Simulation summary

crystal & symmetry & system & method & remark & result & measured \\
\hline
orthorhombic perovskite barium zirconium sulfide & - & - & PBEsol & - & ion-clamped dielectric constant 10.2 & - \\
monoclinic bismuth manganite & C2/c & - & RPBE & - & m$_{spin}$(Mn) 3.37 μ_B & BiMnO3 (monoclinic perovskite, C2): ordered moment = 3.2 μB (for Mn, 20 K, neutron powder diffraction) \\
CsCu2I3 & Cmcm & - & r2SCAN & - & formation energy from the elements -0.74 eV per atom & - \\
corundum-type Mg$_4$Ta$_2$O$_9$ & P-3c1 & - & r2SCAN & - & calculated smallest valence-to-conduction band separation at the same k-point 4.84 eV & - \\
monoclinic gallium oxide & - & - & BEEF-vdW & - & formation energy from the elements -1.82 eV per atom & formation enthalpy = -1089 kJ/mol, or -2.258 eV/atom (298 K, Kubaschewski thermochemical tables) \\
NdPt2 & Fd-3m & - & RPBE & - & formation energy from the elements -1.02 eV per atom & formation enthalpy = -293.8 kJ/mol (powder, direct synthesis calorimetry) \\
beta-ferrous sulfate & - & - & r2SCAN+rVV10 & - & cell length a 8.704 angstrom; b-axis lattice constant 6.721 angstrom; unit cell dimension c 4.762 angstrom & a = 8.704, b = 6.801, c = 4.787 Å (293 K, diffraction, on the paper's own axes) \\
delta-aluminum oxyhydroxide & Pmn2$_1$ & - & RPBE & - & elastic tensor component C$_{33}$ 245 GPa; elastic tensor component C$_{44}$ 117 GPa; elastic tensor component C$_{66}$ 104 GPa & - \\
HgIn$_2$Te$_4$ & I-42m & - & r2SCAN & - & cell length a 6.266 angstrom; unit cell dimension c 12.840 angstrom & a = 6.186, c = 12.37 Å (defect stannite) \\
chalcopyrite CuGaTe2 & I-42d & - & PBE0 & - & elastic tensor component C$_{33}$ 77.0 GPa; elastic tensor component C$_{44}$ 36.5 GPa; elastic tensor component C$_{66}$ 36.1 GPa & - \\
ZnWO$_4$ (zinc tungstate) & P2/c & r2SCAN-optimized structure & HSE06 & - & calculated smallest valence-to-conduction band separation at the same k-point 4.44 eV & - \\
orthorhombic praseodymium scandate & - & - & revPBE+D3 & of the electrons alone, at long wavelengths & index of refraction 2.22; double refraction 0.0590 & PrScO3 (Pnma): refractive index = 2.2 (film, ellipsometry at 400 nm) \\
V$_6$O$_{13}$ (hexavanadium tridecaoxide) & C2/m & - & PBE+D3 & - & elastic tensor component C$_{33}$ 244 GPa; elastic tensor component C$_{44}$ 59.9 GPa; elastic tensor component C$_{66}$ 51.2 GPa & - \\
chalcopyrite AgFeSe$_2$ & I-42d & - & BLYP & - & cell length a 6.037 angstrom; unit cell dimension c 11.327 angstrom & - \\
rock-salt NaCl & Fm-3m & - & HSEsol & - & elastic tensor component C$_{33}$ 56.8 GPa; elastic tensor component C$_{44}$ 12.9 GPa; elastic tensor component C$_{66}$ 12.9 GPa & C44 = 12.7 GPa (NaCl structure, 298 K, adiabatic), C66 = 12.8 GPa (single crystal) \\
Ni3Sn-type Sc$_3$In & - & - & r2SCAN0 & - & net spin moment 0.48 μB/atom & saturation moment per atom = 0.038 μB (approximate) \\